Calculated properties

Compound  Space group  Case  Method  Remark  Result  measured
AsIn2Sb(100)  Pmn2_1, #31  6.8 Å film  rev-vdW-DF2  doubtful: it includes the strain energy of another functional's geometry  surface formation energy 0.5 J m⁻²  -
LaTaO4  Cmc21  (010) surface, 14.7 Å film  DFT (PBE)  -  electron affinity 2.8 eV  -
Pb4SSeTe2  Pmm2, #25  -  DFT (PBEsol)  -  calculated gap between the highest occupied and lowest unoccupied levels 0.187 eV  -
Si2GeSn  Pmm2  -  revTPSS  doubtful: so small a gap may close between the k-points  calculated VBM–CBM gap 0.1 eV  -
CdCl2-type Cl2Mn  -  two-dimensional structure, 1 layer  DFT (PBEsol)  not the ground state  highest spin magnetic moment among all atomic sites 4.376 Bohr magnetons  -
Ag3Au(0001)  P6_3/mmc, #194  7.1 Å film  PET-MAD-S 1.6 (machine-learned potential)  -  surface formation energy 0.9 J m⁻²  -
Ge2N2O  Cmc21  (010) surface, 11.7 Å film  PBE+D3  -  electron affinity 4.9 eV  -
C3Si2Ti  I-4m2, #119  neutral titanium-site vacancy, 54-atom cell  PW91  doubtful: the moment doesn't fit the electron count, so bands are partly filled on this k-mesh  total magnetization of the cell 0.962 Bohr magnetons; highest spin magnetic moment among all atomic sites 0.059 Bohr magnetons  -
CrN3Sr3  P6_3/m, #176  -  SevenNet-0 (machine-learned potential)  -  atomic volume 20 Å³/atom  -
C5NbTa4  R-3m, #166  neutral carbon-site vacancy (site 3 of 3), 40-atom cell, from the pure elements  r2SCAN meta-GGA  doubtful: it includes the strain energy of another functional's geometry  ΔEf 0.7 eV  -
C15 NaPt2  Fd-3m  neutral Pt vacancy, 24-atom cell, Pt-rich  rSCAN  doubtful: it includes the strain energy of another functional's geometry  ΔEf 1.8 eV  -
Ti3ZrO8  P-42m  -  SevenNet-l3i5 (machine-learned potential)  -  formation energy per atom -3.0 eV/atom  -
MnFeGaAs  P21  (001) surface, 14.1 Å film  DFT (PBEsol)  -  total magnetic moment per atom 0.9 μ_B/atom  -
Li5TiNAs2  P4/mmm  Zr substituting for Ti, 1 in 4  r2SCAN meta-GGA  -  near-Fermi-level density of states (DOS, window half-width ≈ 0.4 eV) 0.123 states/eV per atom  -
rock-salt CZr  -  -  DFT (PBE)  -  atomic volume 13 Å³/atom  volume 12.98 Å³/atom (298 K, diffraction)
Mg4O8SiSn  F-43m, #216  -  DFT (PBEsol)  -  static dielectric constant κ 10  -